Computed values

Within PW91+SOC, a Zn dopant on an Al site (Zn_Al) (site 3 of 4) in AgAl (space group P3m1) (x_Zn = 25%) is found to have a near-Fermi-level density of states (DOS, window half-width ≈ 0.4 eV) of 0.316 states/eV per atom.

The (100) surface of SrAuSi3 (space group I4mm) (8.8 Å film) was studied in r2SCAN+D3(BJ) (remark: doubtful: it includes the strain energy of another functional's geometry), where its E_surf equals 1.0 J/m^2.

Within BLYP, a neutral W-on-Mo antisite in WMoB (space group P3m1) (27-atom cell, from the pure elements) (remark: doubtful: it includes the strain energy of another functional's geometry) is found to have a formation enthalpy of 0.1 eV.

Within HSEsol, a (112̄0) slab of CdTe₂Zn (space group P3m1) (d_slab = 6.8 Å) is found to have an electron affinity (EA) of 3.4 eV.

Br₃Cd₂ClHg₂P₄Zn₄ (space group Fmm2) was studied in LDA (remark: doubtful: it includes the strain energy of another functional's geometry), where its ΔEf equals -0.4 eV per atom.

WMoSe4 (space group Pmmn) was studied in PBE+D3(BJ), where its calculated E_gap equals 0.8 eV. Experimentally, Mo0.5W0.5Se2 (monolayer, P63/mmc) has an optical gap of 1.57 eV (monolayer, 300 K, photoluminescence).

Within GGA-PBEsol, a (0 1 0) slab of CoFeNi (space group Imm2) (d_slab = 8.8 Å) is found to have an E_surf of 2.8 J/m^2.

Within LDA, a N dopant on a C site (N_C) in As₂CSc₂Sr₂ (space group P6̄m2) (site fraction 1/4) is found to have a near-Fermi-level density of states (DOS, window half-width ≈ 0.4 eV) of 0.360 states/eV per atom.

A neutral O vacancy (V_O) (site 2 of 4) in MnO₈Ti₃ (space group P6₃mc) (24 atoms per supercell) was studied in GGA-PBE, where its total magnetization of the cell equals 8 μB and its maximum local spin moment equals 3.414 μB.

A (1 1 0) slab of ruthenia (space group I4₁/amd) (d_slab = 5.4 Å) was studied in GGA-PBEsol, where its vacuum work function equals 4.8 eV. In experiments on RuO2 (P42/mnm), the work function is 4.9 eV.

The (101) surface of TiSb2 (space group I4/mcm) (4.3 Å film) was studied in PET-OMAD-S (machine-learned potential), where its E_surf equals 1.0 J/m^2.

A 2D form of Ge₂HSi₂ was studied in r²SCAN, where its ionisation energy equals 4.5 eV.

Within r²SCAN, SiSn (space group P1) is found to have a unit-cell edge length a of 4.234 Å, a lattice parameter b of 7.330 Å and a unit-cell parameter c of 7.381 Å.

vacancy-ordered double perovskite caesium hafnium chloride was studied in HSE06@PBE, where its calculated E_gap equals 5.8 eV. In the lab, it shows an optical gap of 5.6 eV (powder, photoluminescence excitation maximum of the intrinsic 375 nm emission).

Within GGA-PBE, titanium(II) selenide (space group Pnma) is found to have a volume per atom of 18 Å^3/atom. Experimentally, TiSe (Pnma) has a volume of 17.56 Å³/atom (diffraction).

Within r²SCAN, NbO₅Ta (space group Pm) is found to have a calculated largest Eg near the Fermi energy of 2.216 eV and a calculated ε(lowest unoccupied) − ε(highest occupied) of 2.216 eV.

Within LDA, CuPt-ordered In2AsSb (space group R3m) (remark: doubtful) is found to have a near-Fermi-level density of states (DOS, window half-width ≈ 0.2 eV) of 0.031 states/eV per atom.

Within GGA-PBEsol, a neutral Co-on-Si antisite (Co_Si) in CoSi₂TiZr (space group I4̄m2) (vs. pure elements, 25 atoms/cell) is found to have a formation enthalpy of -0.3 eV.

Within PW91, a (1 1 1) slab of CoCu₃ (space group Pm3̄m) (d_slab = 4.1 Å) is found to have a near-Fermi-level density of states (DOS, window half-width ≈ 0.2 eV) of 1.113 states/eV per atom, a degree of spin polarisation around EF of -70.38 % and a maximum local spin moment of 1.583 μB.

Within SevenNet-l3i5 (machine-learned potential), a Ti dopant on a Ga site (Ti_Ga) (4-fold site) in AlGaO₃ (space group Cm) (site fraction 1/6) is found to have an energy of substitution of -1.6 eV.

A (1 1 0) slab of gallium monoarsenide (d_slab = 10.2 Å) was studied in GGA-PBE, where its ionisation energy equals 4.9 eV. In experiments on it, the ionisation energy is 5.47 eV ((110) face).

AsIn₅Sb₄ (space group I4̄m2) was studied in GGA-PBE, where its unit-cell edge length a equals 4.650 Å and its unit-cell parameter c equals 32.48 Å.

A (0 0 1) slab of scheelite strontium tungsten oxide (d_slab = 8.9 Å) was studied in r²SCAN, where its E_surf equals 0.5 J/m^2.

Within GGA-PBE, In2GaAl3As6 (space group C2/m) is found to have a near-Fermi-level density of states (DOS, window half-width ≈ 0.4 eV) of 0.359 states/eV per atom.

A (0 1 0) slab of Si₂TiZr (space group P2₁/m) (d_slab = 7.4 Å) was studied in GGA-PBE, where its near-Fermi-level density of states (DOS, window half-width ≈ 0.2 eV) equals 0.605 states/eV per atom.

diamond cubic Si (space group Fd-3m) was studied in LAK, where its calculated E_gap equals 1.2 eV. In experiments on Si (Fd-3m), the band gap is 1.11 eV (cubic).

Within GGA-PBEsol, a neutral interstitial Li atom (Liᵢ) in Ge₃N₈Si₂Sn (space group Imm2) (vs. pure elements, 28 atoms/cell) is found to have a formation enthalpy of 2.7 eV.

Within CHGNet 0.3.0 (machine-learned potential), the (10-10) surface of wurtzite ZnSe (space group P63mc) (3.5 Å film) is found to have an E_surf of 0.2 J/m^2. In the lab, ZnSe (F-43m) shows a surface energy of 0.6 J/m² ((110) face, fracture energy, fracture experiments).

Within GGA-PBEsol, Cl substituting for O (site 3 of 3) in Ta2O5 (space group Pmmn) (5% Cl) (remark: doubtful) is found to have a total magnetization of the cell of 0.203 μB and a maximum local spin moment of 0.027 μB.

Within SevenNet-0 (machine-learned potential), a (112̄0) slab of CdMg₂S₄Zn (space group R3̄m) (d_slab = 9.2 Å) is found to have an E_surf of 0.6 J/m^2.

Within GGA-PBE, FeGeO₆PbTa (space group F4̄3m) is found to have a mass density of 8.316 g/cm^3, an average nearest-neighbor distance ⟨dNN⟩ of 2.120 Å, a unit-cell edge length a of 7.880 Å, an average distance from Pb to its 12 nearest neighbors of 2.786 Å and an average distance from Ge to its 12 nearest neighbors of 2.786 Å.

Within GGA-PBE, a 2D form of indium monoantimonide (space group P4/nmm) (3-layer) is found to have a vacuum work function of 4.7 eV. In the lab, InSb (zincblende, F-43m) shows a work function of 4.8 eV (300 K).